Calculated properties

compound	symmetry	system	method	remark	result	experimental value
cubic Ba2AgAs	No. 225	-	MS2	-	calculated VBM–CBM gap 0.25 eV	-
hexagonal TaNi2	No. 191	-	r²SCAN	-	average volume per atom 12.8 A^3/atom	TaNi2 (I4/mmm): volume 13.11 Å³/atom (diffraction)
rhombohedral HgPb3Se3Te	No. 160	-	GGA-PBEsol	-	electron effective mass m* 0.16 m_0	-
rhombohedral ZnIn4N4S	No. 160	-	GGA-PBEsol	-	average volume per atom 16.1 A^3/atom	-
tetragonal Cs2AgTlCl2F4	No. 139	-	SevenNet-l3i5+D3(BJ) (machine-learned potential)	doubtful: the cell and its end members may not have kept one structure	E_mix (ref. Cs2AgTlF6 and Cs2AgTlCl6, both Fm-3m) 54.06 meV atom⁻¹	-
monoclinic Hf2ZrN	No. 5	-	GGA-PBEsol	-	calculated VBM–CBM gap 0.00 eV	-
TaW2Ti2	I4/mmm	-	BEEF-vdW	-	formation energy 0.02 eV/atom	-
orthorhombic ScTaN2O	No. 42	-	r²SCAN	-	average volume per atom 12.7 A^3/atom	-
CuIn2	Fm-3m	-	r²SCAN	-	room-temperature resistivity 4.9 micro-ohm cm	-
tetragonal MgInZr8Au2	No. 139	-	r²SCAN	-	formation energy -0.31 eV/atom	-
cubic Mg2Ta2O7	No. 227	-	r²SCAN	doubtful	directionally averaged hole effective mass (harmonic mean) 1.656 m_0	-
monoclinic Mg2BN2Cl	No. 15	-	GGA-PBEsol	-	K0 70 GPa	-
rutile-type IrO2	-	under uniaxial strain of +2% in the [100] direction	HISS+SOC	-	calculated VBM–CBM gap 0.00 eV	unstrained IrO2 (rutile, P42/mnm): band gap 0 eV (metallic, no gap)
rhombohedral Hf2In2N	No. 166	-	r²SCAN	-	formation energy -0.89 eV/atom	-
orthorhombic HfTiNi6	No. 65	-	r²SCAN	-	D_calc 9.944 g/cm³; average nearest-neighbor distance 2.522 Å; cell parameter a 5.128 Å; unit-cell parameter b 7.326 Å; c lattice constant 5.143 Å; avg. NN distance at the Hf site (12 neighbors) 2.590 Å	-
tetragonal Be2ZnHgS4	No. 111	biaxial ε∥ = -0.5%, (001) plane	AK13	-	calculated smallest direct gap 2.726 eV	-
ZrTiTa2Si2	P4mm	-	revTPSS	-	D(E) averaged from about 0.2 eV below to about 0.2 eV above EF 0.465 states/eV per atom	-
Sc2NiSb	Amm2	-	GGA-PBEsol	-	formation energy -0.69 eV/atom	-
hexagonal NbAu2	No. 191	under 8 GPa pressure	optB86b-vdW	-	D(E) averaged from about 0.2 eV below to about 0.2 eV above EF 0.309 states/eV per atom; ⟨vF⟩ 6.314 10⁵ m/s	-
TaIrGe	F-43m	-	SevenNet-l3i5 (machine-learned potential)	-	formation energy -0.56 eV/atom	-
trigonal SnSi3	No. 164	with the lattice vectors of GeSi3	vdW-DF-C09	-	calculated VBM–CBM gap 0.00 eV	-
SiO2	I-42d	+3% uniaxial strain along [110], other dimensions held	HSE06	-	calculated VBM–CBM gap 7.43 eV	unstrained SiO2 (amorphous, fused silica): band gap 8.9 eV
tetragonal AgGaSe2	No. 115	under uniaxial strain of +2.4% in the [110] direction	HSE12	-	calculated VBM–CBM gap 1.20 eV	unstrained AgGaSe2 (chalcopyrite, I-42d): band gap 1.74 eV (direct)
tetragonal K2ZnCl4	No. 139	with the lattice vectors of Rb2ZnCl4	HSE06	-	average nearest-neighbor distance 2.715 Å; avg. NN distance at the K site (9 neighbors) 3.449 Å	-